AuLa₃O₆ (No. 10) | r2SCAN (remark: doubtful: two programs disagree under PBEsol) | lattice constant b 5.750 Å | mean distance to the nearest neighbour 2.185 Å | mean distance from Au to its 4 nearest neighbours 2.010 Å
CsF₆HPt (No. 5), Sb_Pt center, 1 in 4 | r2SCAN (remark: doubtful) | lattice constant b 8.638 Å | lattice constant c 4.931 Å | change in volume per atom 2.666 %
TaAlF5 (C2/m) | r2SCAN | lattice constant b 6.292 Å | density 5.915 g/cm³ | mean distance to the nearest neighbour 1.851 Å | mean distance from Ta to its 6 nearest neighbours 2.182 Å
ordered GeS₁.₅Se₀.₅ (No. 8), I_Se center, 25% I | r2SCAN+D3(BJ) | lattice constant b 5.954 Å | lattice constant c 5.894 Å | mean distance from the doped site to its 2 nearest neighbours 2.745 Å | change in volume per atom 1.967 %
Nb₂TaW₆ (No. 12) | r2SCAN | lattice constant b 4.535 Å | lattice constant c 5.315 Å | density 16.47 g/cm³ | mean distance to the nearest neighbour 2.758 Å | β of the conventional cell 111.3 ° | mean distance from W to its 8 nearest neighbours 2.772 Å
H₄Li₃Rh (No. 63), Pt_Rh center, 1 in 8 | r2SCAN | lattice constant b 8.866 Å | lattice constant c 8.756 Å | mean distance from the doped site to its 4 nearest neighbours 1.638 Å | change in volume per atom 0.870 %
Ag₆SnZn₆ (No. 12) | r2SCAN | lattice constant b 8.865 Å | lattice constant c 5.154 Å
Ca₃Mn₂O₇ (No. 36), Al_Mn center, 25% Al | r2SCAN (remark: not the ground state) | lattice constant b 5.237 Å | lattice constant c 5.229 Å | mean distance from the doped site to its 6 nearest neighbours 1.883 Å | change in volume per atom -0.735 %
montroydite (HgO) (Pnma) | r2SCAN+D3(BJ) | lattice constant b 5.531 Å | lattice constant c 3.540 Å; vs experiment: a = 6.612, b = 5.52, c = 3.521 Å (on the paper's own axes)
Ag₂GeS₃ (No. 9), Pb_Ag center (site 1 of 2), 1 in 12 | PBEsol | lattice constant b 12.00 Å | lattice constant c 6.785 Å | mean distance from the doped site to its 4 nearest neighbours 2.803 Å | change in volume per atom 2.251 %